Computed values

At the PBEsol+DMFT level, PtNi7 (P-6m2, #187) (+0.5% strain applied along the [11-20] axis) shows a largest local d moment surviving at long times in the paramagnet of 0.439 Bohr magnetons, a largest instantaneous d-shell moment m_inst of 1.050 Bohr magnetons and a mass enhancement m*/m of 2.251.
At the DFT-HSE06 level, Nb2MnPd9 (P4/mmm, #123) shows a V/N of 15.2 Å³ per atom.
At the MS0 level, 1T-vanadium(IV) telluride (P-3m1, #164) shows a net magnetization of 0.46 μ_B/atom.
According to PBEsol+DMFT, Fe4TiSi3 (P4/mmm, #123) ((001) biaxial strain, ε = -2%) has a largest local d moment surviving at long times in the paramagnet of 0.062 Bohr magnetons, a largest instantaneous d-shell moment m_inst of 1.573 Bohr magnetons and a mass enhancement m*/m of 1.312.
At the PET-OMat-S (machine-learned potential) level, HfTiRu3 (P4mm, #99) shows a formation enthalpy of -0.18 eV/atom.
According to DFT (LDA), RuCoPbO6 (P312) has a net magnetization of 0.00 μ_B/atom.
According to SevenNet-l3i5 (machine-learned potential), Ti6C3N2 (C2/m, #12) has a formation enthalpy of -1.24 eV/atom.
According to B3LYP, Al4Se4BrClI2 (P1, #1) (in the unit cell of Al4Te4BrClI2) has a computed Eg (direct) of 3.190 eV.
At the PET-MAD-S 1.6 (machine-learned potential) level, Sc4LiCu2Zn (R-3m, #166) shows a Hill-averaged shear modulus GH of 41.24 GPa, an aggregate Young's modulus Y (VRH) of 105.4 GPa, a single-crystal elastic constant C11 of 138.7 GPa, a single-crystal elastic constant C12 of 52.26 GPa, a single-crystal elastic constant C13 of 46.40 GPa and a single-crystal elastic constant C33 of 143.4 GPa.
At the PET-OMat-S (machine-learned potential) level, rock-salt gallium monotelluride (+0.5% strain applied along the [110] axis) shows a V/N of 26.0 Å³ per atom. Experimentally, unstrained GaTe (C2/m) has a volume of 29.94 Å³/atom (diffraction).
At the DFT-PBEsol level, ZnCd3Ta2Pd18 (I4mm) shows an average DOS within approximately ±0.4 eV of the Fermi level of 0.715 states/eV per atom.
According to DFT-PBEsol, lanthanum iron oxide (Imma, #74) (remark: doubtful) has a formation enthalpy of -2.50 eV/atom. Measurements on LaFeO3 (Pnma) find a formation enthalpy of -1351 kJ/mol (compiled experimental thermochemistry).
According to SOGGA11, Hf2Zr2C3O (R-3m, #166) (P = 10 GPa) has an average DOS within approximately ±0.2 eV of the Fermi level of 0.280 states/eV per atom.
According to DFT-r2SCAN, SnCdO2 (P21/m, #11) has an effective mass of electrons of 0.42 mₑ.
At the DFT-HSE06 level, In3Al2Sb3As2 (Cm, #8) (+2% biaxial strain in (001), no Poisson relaxation) shows an average nearest-neighbor distance ⟨dNN⟩ of 2.621 Å, a minimum first-shell coordination distance d_min of In of 2.687 Å and a maximum first-shell bond length around indium of 2.866 Å.
At the PET-OMat-S (machine-learned potential) level, Ca2VO3 (Immm, #71) shows a V/N of 12.9 Å³ per atom.